L12 TiNi3 (Pm-3m) | HSE06 | mean density of states in a window of roughly ±0.2 eV centred on EF 0.268 states/eV per atom | mean magnitude of the group velocity on the Fermi surface 2.924 10⁵ m/s
K1 Li1 O2 Pd1 (C2/m, no. 12) | r2SCAN | effective mass of electrons 1.50 mₑ
Al1 N1 O1 Zn1 (Pmc21, no. 26) | HSE06 | calculated minimum vertical band gap 3.877 eV
CuAu-ordered CuInS2 (P-4m2, no. 115), +0.5% biaxial strain parallel to (001) | PBEsol | cell volume per atom 20.8 Å^3/atom [expt.: unstrained CuInS2 (I-42d): volume = 21.20 Å³/atom (diffraction)]